Computed values

Calculations on BeZnS2 [P3m1, no. 156] with PBEsol yield a single-crystal elastic constant C13 of 45.96 GPa, a single-crystal elastic constant C33 of 192.4 GPa, a single-crystal elastic constant C44 of 38.01 GPa, a VRH Poisson's ratio of 0.279, a polycrystalline longitudinal sound velocity of 6.484 km s⁻¹ and a S-wave velocity of the polycrystalline material of 3.591 km s⁻¹. Experimentally, unstrained SiO2 (P42/mnm) has an optical gap of 8.75 eV (single crystal, 290 K, optical absorption threshold). With PBEsol+D3(BJ), we obtain for stishovite (SiO2) [P42/mnm] (+2% uniaxial strain along [110]) a calculated lowest direct bandgap of 5.130 eV. Calculations on TiTa2Al [P4/mmm, no. 123] with PBE yield a mean density of states in a window of roughly ±0.2 eV centred on EF of 1.138 states/eV per atom and a mean magnitude of the group velocity on the Fermi surface of 2.785 10⁵ m/s. With PBEsol, we obtain for CsCl-type RhAl (-1.5% uniaxial strain along [111], other dimensions held) a basal-plane ρλ of 16.88 10⁻¹⁶ Ω m², a ρλ product along [001] of 17.20 10⁻¹⁶ Ω m², a strain energy Es of 3.658 meV atom⁻¹ and a uniaxial normal stress (compression negative) of -6.047 GPa.